Computed values

Task: estimate the r2SCAN+D3(BJ) result for Sn3S5Se in P31m (-1.5% biaxial strain in the (0001) plane).
Answer: strain energy per atom 5.373 meV atom⁻¹ and mean in-plane normal stress in the tension-positive convention -2.495 GPa

Task: estimate the DFT-r2SCAN result for KRhSe2 in R3m (remark: without LO-TO splitting).
Answer: highest Γ-point phonon frequency 229 cm⁻¹

Task: estimate the PBEsol+DMFT result for HfTiNbPd in Cmm2.
Answer: long-time d-shell moment in the paramagnet (maximum over sites) 0.163 Bohr magnetons, largest instantaneous d-shell magnetic moment 1.771 Bohr magnetons and quasiparticle mass enhancement 1.131

Q: What does DFT-r2SCAN give for LiTiRhPb in F-43m (at 10 GPa)?
A: The ε(0) is 31.

Task: estimate the TPSS result for EuGe2-type calcium disilicide.
Answer: ΔH_f -0.4 eV per atom
Measurements on CaSi2 (6-layer polytype, R-3m) find a formation enthalpy of -113.4 kJ/mol, or -0.3918 eV/atom (powder, 298 K, Knudsen effusion mass spectrometry and microbalance).

Q: What does PBEsol+D3(BJ) give for CuAgGa2Br8 in C2?
A: The conduction-band effective mass is 0.34 m₀.

Task: estimate the vdW-DF-cx result for ZnPdP in F-43m.
Answer: ΔH_f -0.2 eV per atom

Task: estimate the DFT-HSE06 result for Fr4BiAsP4 in Fmm2.
Answer: calculated band gap E_g 0.9 eV

Task: estimate the SevenNet-l3i5 (machine-learned potential) result for Lu3AuO6 in P-1.
Answer: Hill shear modulus 65.70 GPa, E_Hill 172.3 GPa, ν (Hill average) 0.312, polycrystalline P-wave velocity 4.803 km/s, shear sound speed (polycrystalline) 2.512 km/s and θ_D^el 355.4 K

Task: estimate the WC result for CdZn3Se2Te2 in R3m (+1.5% uniaxial strain along [11-20]).
Answer: atomic volume 27 A^3/atom

Task: estimate the DFT-PBEsol result for RhPdCuAl in F-43m.
Answer: atomic volume 13 A^3/atom

Task: estimate the DFT-PBEsol result for FeIr3 in I4/mmm.
Answer: magnetic moment per atom 0.6 μB/atom

Q: What does DFT-PBEsol give for MgB2SeS3 in Cm (+1.5% biaxial strain in the (100) plane)?
A: The calculated direct band gap is 1.968 eV.

Task: estimate the DFT-r2SCAN result for NbW3 in Immm (at 2 GPa).
Answer: electronic DOS in a window of about ±0.2 eV centered on the Fermi energy 0.372 states/eV per atom and average band velocity magnitude at E_F 8.065 10⁵ m/s

Task: estimate the DFT-r2SCAN result for ScSnIO6 in P312 (-1.2% biaxial strain in the (0001) plane).
Answer: calculated band gap E_g 1.6 eV

Task: estimate the DFT-r2SCAN result for Ca2Ag3La in P4/mmm (on the lattice of Ca2Mg3La).
Answer: mean distance to the closest neighbouring atom 3.420 Å and Ag-site bond distance averaged over the first neighbor shell 3.621 Å